| Formula | Symmetry | System | Functional | Remark | Result | experiment |
|---|---|---|---|---|---|---|
| hexagonal HfNi6Si4 | P-6m2 | neutral missing Si atom (9-fold site), cell size N_atoms = 33 | HSE12s | doubtful: the average over energy may be far from the value at the Fermi level itself, and can even change the other way | density of states within about 0.4 eV of the Fermi level 0.362 states/eV per atom | - |
| tetragonal GaPt4Zn3(100) | I4/mmm | thickness t = 4.0 Å | HSE06 | doubtful | density of states within about 0.2 eV of the Fermi level 0.348 states/eV per atom | - |
| cubic AuZn2Zr | Fm-3m | - | r²SCAN+SOC | - | density of states within about 0.2 eV of the Fermi level 0.482 states/eV per atom; mean Fermi velocity 4.624 10⁵ m/s | - |
| orthorhombic NdO3Sc | Pnma | - | HSE06 | - | largest spin moment on one atom 2.880 μB | ordered moment = 2.07 μB (for Nd, 0.5 K, powder neutron diffraction) |
| trigonal H6MnNaRb2(11-20) | P-3m1 | thickness t = 11.9 Å | rev-vdW-DF2 | - | net magnetic moment 0.20 μB per atom | - |
| rutile O2V | - | - | PBEsol+SOC | - | net magnetic moment 0.33 μB per atom | - |
| rhombohedral ordered Cs0.5RbKLi0.5Bi | R-3m | - | r2SCAN | - | volume 42.7 Å³ per atom | - |
| tetragonal Ca4In2O | I4_1/amd | - | r2SCAN | - | formation energy -1.27 eV per atom | - |
| hexagonal Co6Ge6Ta(10-11) | P6/mmm | thickness t = 7.5 Å | r2SCAN | - | calculated band gap 0.00 eV | - |
| orthorhombic ordered Cd0.2Zn0.8Se0.8Te0.2(010) | Imm2 | thickness t = 8.2 Å | LDA | doubtful: it includes the strain energy of another functional's geometry | surface energy 0.45 J/m² | - |
| monoclinic Ag4CaIn2Mg | C2/m | - | PET-OMat-S (machine-learned potential) | doubtful | volume 20.9 Å³ per atom | - |
| rhombohedral HfN4Sc4(10-11) | R-3m | thickness t = 11.0 Å | HSE03 | - | density of states within about 0.2 eV of the Fermi level 0.367 states/eV per atom | - |
| rhombohedral SeTe2 | R3m | neutral Se on the Te site (3-fold site), 48-atom supercell, Te-rich conditions | r²SCAN+D3(BJ) | - | formation energy -0.23 eV | - |
| tetragonal ordered NaCdAs0.5P0.5 | P-4m2 | - | LDA | - | volume 21.2 Å³ per atom | - |
| Zr2PtNi2 | P4/mbm | (100) surface, 10.3 Å film | HSE06 | - | density of states within about 0.2 eV of the Fermi level 0.478 states/eV per atom | - |
| monoclinic S7Y5 | C2/m | neutral native S interstitial, 36-atom supercell, S-rich conditions | HSE06 | doubtful: it includes the strain energy of another functional's geometry | formation energy -0.81 eV | - |